DFT results

Experiment gives HfO2 (P21/c) a volume of 11.53 Å³/atom (diffraction). With DFT (PBEsol), we obtain for rutile HfO₂ (P4₂/mnm, #136) a mean atomic volume of 12 Å³ per atom.